Calculated properties

Hg3Zn2Te5 (space group C2), (100) surface, 10.0 Å film by vdW-DF3-opt2 -> computed min. direct gap 1.146 eV
magnesium germanium nitride (MgGeN2) (space group I-42d), (110) facet, 6.6 Å film by revTPSS -> computed min. direct gap 2.049 eV; vs expt.: MgGeN2 (Pna21): band gap = 4.28 eV (film, optical transmittance)